HgBaS2 (space group R-3m) / DFT-PBEsol / lowest zone-center optical phonon frequency (negative if imaginary): 58.54 cm^-1 / directionally averaged lattice thermal conductivity κ_L at room temperature: 2.071 W/(m K) / lattice contribution to the thermal conductivity normal to the c axis at room temperature: 1.740 W/(m K) / c-axis phonon thermal conductivity κ_ph at room temperature: 2.734 W/(m K) / Tr(κ_L)/3 at room temperature with zero isotopic mass variance: 2.078 W/(m K)
niobium arsenide (NbAs) (space group I4_1md) / PET-OMat-S (machine-learned potential) / mean atomic volume: 17.9 Å³ per atom; vs measured: volume 17.39 Å³/atom (diffraction)
BiCdRbI6 (space group P312) / DFT-PBEsol (remark: without LO-TO splitting) / highest-frequency Γ mode without LO–TO splitting: 131 cm^-1
Ga2MgTe4 (space group I-4) / DFT-PBEsol / C13: 25.17 GPa / C33: 44.78 GPa / C44: 23.65 GPa / Poisson's ratio (Voigt–Reuss–Hill average): 0.271 / longitudinal acoustic velocity (polycrystalline average): 3.121 km/s / polycrystalline shear wave velocity: 1.750 km/s
BiLa3Se3 (space group C2/m) / DFT-PBEsol / theoretical bandgap: 0.78 eV
TaWVC3 (space group R3) / PBEsol+DMFT / theoretical bandgap: 0.00 eV
MgSc2SiN4 (space group I-42m) / DFT-PBEsol / formation energy from the elements: -1.40 eV/atom
Hg4S2SeTe (space group R3m) / vdW-DF3-opt2 / mean atomic volume: 29.5 Å³ per atom
Ga3AlN3P (space group R3m), -1% biaxial strain in the (0001) plane / DFT-HSE06 / theoretical bandgap: 0.90 eV
dititanium nitride (Ti2N) (space group P-3m1), +2.4% shear deformation between [11-20] and [1-100] / HSE03 / density of electronic states g(E) within roughly 0.2 eV on either side of the Fermi level: 0.767 states/eV per atom / average v_F: 2.799 10⁵ m/s / E(ε) − E(0): 3.800 meV atom⁻¹ / shearing stress: 4.102 GPa
VHfC (space group Fmmm) / PET-OMat-S (machine-learned potential) / compression modulus: 207 GPa
Mg4SbPN6 (space group Cm) / DFT-HSE06 / theoretical bandgap: 3.51 eV
CaAgPtGe2 (space group I-4m2) / optB86b-vdW / formation energy from the elements: -0.51 eV/atom
Mg2Si (space group Fm-3m), +2% biaxial strain in the (111) plane, other dimensions held / N12 / lowest zone-center optical phonon frequency (negative if imaginary): 247.3 cm^-1
GaCd2CuS4 (space group I-4) / DFT-r2SCAN / lowest zone-center optical phonon frequency (negative if imaginary): 61.59 cm^-1
HfTiWSn (space group P4mm) / DFT-r2SCAN / density of electronic states g(E) within roughly 0.2 eV on either side of the Fermi level: 0.518 states/eV per atom / average v_F: 3.516 10⁵ m/s / isotropically averaged Drude plasma energy: 3.412 eV / bare in-plane plasma frequency ω_p,ab: 3.240 eV / Drude plasma frequency for light polarized along c: 3.734 eV / directionally averaged resistivity–mean free path product: 18.25 10⁻¹⁶ Ω m²
CuGa3Bi2Se2 (space group P-4m2) / DFT-HSE06 / density of electronic states g(E) within roughly 0.2 eV on either side of the Fermi level: 0.030 states/eV per atom / Voigt–Reuss–Hill shear modulus: 26.28 GPa / VRH Young's modulus: 67.29 GPa / C11: 95.63 GPa / C12: 21.53 GPa / C13: 38.99 GPa
AgBTe2 (space group I-42d) / DFT-r2SCAN / formation energy from the elements: 0.14 eV/atom
Cu2AlBa (space group R3m) / DFT-HSE06 / theoretical bandgap: 0.00 eV
Nb4V2C3 (space group P-3m1) / PET-OMAD-S (machine-learned potential) (remark: doubtful: the cell is unstable against strain in DFT) / compression modulus: 197 GPa
Ag2BaSiSe4 (space group I-42m) / HISS / compression modulus: 45 GPa
CuAl2-type In2Ag, 2 GPa / DFT-r2SCAN / density of electronic states g(E) within roughly 0.2 eV on either side of the Fermi level: 0.370 states/eV per atom
Ge2SiC (space group Pmm2), (001)-plane biaxial strain: +3% / DFT (LDA) / density of electronic states g(E) within roughly 0.2 eV on either side of the Fermi level: 0.217 states/eV per atom / average v_F: 8.519 10⁵ m/s
vanadium diphosphide (VP2) (space group P6/mmm) / SevenNet-l3i5 (machine-learned potential) (remark: without LO-TO splitting) / highest-frequency Γ mode without LO–TO splitting: 406 cm^-1
IrLa2Ca2 (space group P4/mmm) / DFT-r2SCAN / ρ_calc: 4.935 g/cc / mean NN distance: 3.064 Å / lattice parameter a: 5.608 Å / lattice parameter c: 5.887 Å / mean bond length between the Ir site and its 6 nearest neighbours: 2.850 Å
Ge3Pb3C2 (space group Pmm2) / DFT-r2SCAN / ρ_calc: 8.314 g/cc / mean NN distance: 2.368 Å / lattice parameter a: 3.284 Å / unit-cell edge length b: 3.434 Å / lattice parameter c: 15.29 Å / mean first-shell distance ⟨R⟩ for the Pb site: 2.945 Å
GaLaSe2 (space group Pm) / DFT-HSE06 / theoretical bandgap: 0.80 eV
FeCo2Pt (space group P4/mmm) / SevenNet-l3i5 (machine-learned potential) / C44: 128.0 GPa / Poisson's ratio (Voigt–Reuss–Hill average): 0.325 / longitudinal acoustic velocity (polycrystalline average): 5.671 km/s / polycrystalline shear wave velocity: 2.889 km/s / Debye temperature derived from elastic moduli: 418.2 K
CdK4P2 (space group R-3m) / DFT-PBEsol / directionally averaged hole effective mass (harmonic mean): 2.226 mₑ / Voigt–Reuss–Hill shear modulus: 8.75 GPa / VRH Young's modulus: 22.53 GPa / C11: 31.47 GPa / C12: 10.57 GPa
ordered Ge0.8Sn0.1Si0.1 (space group Cm) / DFT-r2SCAN / formation energy from the elements: 0.03 eV/atom
In2Sr2O5 (space group P4/mmm) / DFT-HSE06 / mean atomic volume: 15.2 Å³ per atom; vs measured: In2Sr2O5 (Ima2): volume 15.46 Å³/atom (diffraction)
Al3ZnRu2 (space group Cmmm) / DFT-HSE06 (remark: doubtful: it includes the strain energy of another functional's geometry) / formation energy from the elements: -0.66 eV/atom